HSE06@PBE gives an atomically thin sheet of As2S3 an ionization energy of 5.8 eV. PET-OMat-S (machine-learned potential) predicts that Co3PdSi4 [R3] has a lowest optical phonon at the zone centre (negative if imaginary) of 128.8 cm⁻¹. DFT (PBE) predicts that TaOTe [Cmmm, No. 65] has a density of states within about 0.2 eV of the Fermi level of 0.618 states/eV per atom, a shear modulus (Hill average) of 59.06 GPa and a Young's modulus (Hill average) of 154.1 GPa. HSE06@PBE gives K2Zn6O7 [P42/mnm] a computed band gap of 2.6 eV. DFT (PBE) gives Ga4Sb3As [P-43m, No. 215] a volume of 28 Å³/atom. PBE+D3(BJ) predicts that NbW2MoSe8 [P-6m2, No. 187] has an energy of formation of -0.7 eV/atom. DFT-LDA gives PtTe2 [P-3m1] a volume of 23 Å³/atom. Experimentally, it has a volume of 24.43 Å³/atom (diffraction). PET-OMat-S (machine-learned potential) gives VAl [P-6m2] a volume of 15 Å³/atom. DFT (PBE) gives Fe5SiC [Cmcm, No. 63] a lattice constant a of 9.916 Å, a lattice constant b of 7.905 Å and a lattice constant c of 7.418 Å. PBE+D3(BJ) predicts that Sb4SeTe5 [R-3m, No. 166] has a lattice constant a of 4.231 Å, a lattice constant c of 59.12 Å, a density of 6.545 g/cm³, a mean distance to the nearest neighbour of 3.011 Å, a shortest distance from Te to its first shell of neighbours of 2.995 Å and a longest distance from Te to its first shell of neighbours of 3.145 Å. DFT (PBE) predicts that TaNb2C3 [R32] (-1.5% uniaxial strain along [0001]) has a density of states within about 0.2 eV of the Fermi level of 0.802 states/eV per atom. HSE06 hybrid DFT gives ScAlN2 [P3m1, No. 156] a computed smallest direct gap of 4.452 eV. r2SCAN meta-GGA predicts that FeAsI [Pmn21, No. 31] has a mean electron mass of 1.72 m_e. DFT (PBEsol) gives K2Se [P63/mmc, No. 194] (in the unit cell of K2S) a computed band gap of 2.1 eV. MACE-MPA-0 (machine-learned potential) gives ZrMoN2 [P-3m1] (+1% uniaxial strain along [1-100]) an energy relative to the unstrained cell of 0.861 meV/atom and a uniaxial stress, positive in tension of 2.378 GPa. SCAN gives Ge4SSe2Te [Pm, No. 6] a hole mass (harmonic mean over directions) of 1.020 m_e. r2SCAN meta-GGA predicts that CaZn2 [P6/mmm, No. 191] ((0001) in-plane biaxial strain of +1%) has a density of states within about 0.2 eV of the Fermi level of 0.608 states/eV per atom, a mean Fermi velocity of 6.145 10⁵ m/s and a mean in-plane stress, positive in tension of 0.377 GPa. DFT (PBE) gives In3AlNSb3 [Pmm2] a density of states within about 0.2 eV of the Fermi level of 0.211 states/eV per atom. WC gives rock-salt InN [Fm-3m] a computed band gap of 0.0 eV. Experiment gives InN (P63mc) a band gap of 0.7 eV (photoluminescence). rev-vdW-DF2 gives MoReTe4 [P-6m2, No. 187] a density of states within about 0.2 eV of the Fermi level of 0.616 states/eV per atom, a spin polarisation near the Fermi level of 16.40 % and a largest spin moment on one atom of 0.374 μB. PET-OMat-S (machine-learned potential) predicts that Co2Ni2Cu [R3m] has a volume of 11 Å³/atom. r2SCAN meta-GGA predicts that MgCd4Zn3O8 [Pm, No. 6] has a lattice constant a of 8.131 Å, a lattice constant b of 3.395 Å, a lattice constant c of 8.142 Å, a density of 5.921 g/cm³, a mean distance to the nearest neighbour of 2.027 Å and a β of the conventional cell of 95.20 °. HSE06 hybrid DFT predicts that Ba2TiRuO6 [P4/mmm, No. 123] ((100) in-plane biaxial strain of +1%) (remark: doubtful) has a largest spin moment on one atom of 0.085 μB. EAM (force field) gives CuNi7 [Fm-3m, No. 225] a shear modulus (Hill average) of 84.22 GPa, a Young's modulus (Hill average) of 217.7 GPa, an elastic constant C11 of 239.2 GPa, an elastic constant C12 of 142.4 GPa, an elastic constant C44 of 122.0 GPa and a Poisson's ratio (Hill average) of 0.292.